First-principles data

| Crystal | Symmetry | System | experiment | Functional | Remark | ω_max(Γ) [cm⁻¹] |
|---|---|---|---|---|---|---|
| Mg3PH3 | Pm-3m | - | - | PBEsol | without LO-TO splitting | 620 |
| Sb2Te3 | - | sheet, +3% biaxial strain in its plane | - | PBE | without LO-TO splitting | 158 |
| hexagonal-diamond Ge | P63/mmc | +3.6% biaxial strain in the (0001) plane, other dimensions held | unstrained Ge (4-layer polytype, P63/mmc): highest zone-centre phonon 299 cm⁻¹ (powder, Raman) | rev-vdW-DF2 | without LO-TO splitting | 267 |
| nickeline (NiAs) | P63/mmc | at 5 GPa | - | PET-MAD-S 1.6 (machine-learned potential) | without LO-TO splitting | 317 |
| LaLuO3 | P3m1 | - | - | SevenNet-l3i5 (machine-learned potential) | without LO-TO splitting | 508 |
| monoclinic Cd2Be2SeTe3 | C2 | - | - | PBEsol | without LO-TO splitting | 478 |
| orthorhombic Al6PAs3Sb2 | Pmm2 | - | - | LDA | without LO-TO splitting | 409 |
| orthorhombic Pd2CuSn intermetallic | Pmm2 | - | - | MACE-MPA-0 (machine-learned potential) | without LO-TO splitting | 190 |
| monoclinic InCu7O4 (indium copper oxide) | C2/m | - | - | MACE-MPA-0 (machine-learned potential) | without LO-TO splitting | 627 |
| tetragonal HfO2 | - | under biaxial strain of -3.6% in the (100) plane | unstrained HfO2 (P21/c): highest zone-centre phonon 773 cm⁻¹ (Raman scattering) | LDA | without LO-TO splitting | 746 |
| trigonal ScAlN2 (scandium aluminum nitride) | P3m1 | under biaxial strain of +3% in the (0001) plane | - | PBE | without LO-TO splitting | 622 |
| ferroelectric LiNbO3 | R3c | -3% uniaxial strain along [1-100], other dimensions held | unstrained LiNbO3 (R-3): highest zone-centre phonon 738 cm⁻¹ (powder, Raman scattering) | r2SCAN | without LO-TO splitting | 899 |
| monoclinic VTiSi2 (vanadium titanium silicide) | P2_1/m | - | - | MACE-MPA-0 (machine-learned potential) | without LO-TO splitting | 437 |
| GeSiP2O | Cc | - | - | SevenNet-l3i5 (machine-learned potential) | without LO-TO splitting | 747 |
| TiMn6Al3As3 | P-6m2 | - | - | PET-OMat-S (machine-learned potential) | without LO-TO splitting | 430 |
| α-quartz GeO2 | P3_221 | (0001) biaxial strain, ε∥ = +3%, ε⊥ = 0 | unstrained GeO2 (P3121): highest zone-centre phonon 960 cm⁻¹ (Raman) | PBEsol | without LO-TO splitting | 908 |
| orthorhombic W3CrO12 (tungsten chromium oxide) | Pmm2 | - | - | PET-MAD-S 1.6 (machine-learned potential) | without LO-TO splitting | 1024 |
| trigonal ZnHg3S2Se2 | P3m1 | - | - | MACE-MPA-0 (machine-learned potential) | without LO-TO splitting | 260 |
| orthorhombic SnSiO4 | Cmmm | under biaxial strain of +1.5% in the (001) plane | - | PBE | without LO-TO splitting | 773 |
| monoclinic Na3GaO3 (sodium gallium oxide) | C2/m | - | - | MACE-MPA-0+D3(BJ) (machine-learned potential) | without LO-TO splitting | 663 |
| tetragonal Cs2TaNbO6 (cesium tantalum niobium oxide) | P4/mmm | - | - | r2SCAN | without LO-TO splitting | 660 |
| trigonal Cd2SSe | P3m1 | under biaxial strain of -1.5% in the (11-20) plane | - | Stillinger-Weber (force field) | without LO-TO splitting | 371 |
| tetragonal Y2Sc5GaN8 (yttrium scandium gallium nitride) | P4/mmm | under biaxial strain of -1% in the (001) plane | - | SevenNet-l3i5 (machine-learned potential) | without LO-TO splitting | 622 |
| InAlO3 | C2/m | - | - | MACE-MPA-0 (machine-learned potential) | without LO-TO splitting | 741 |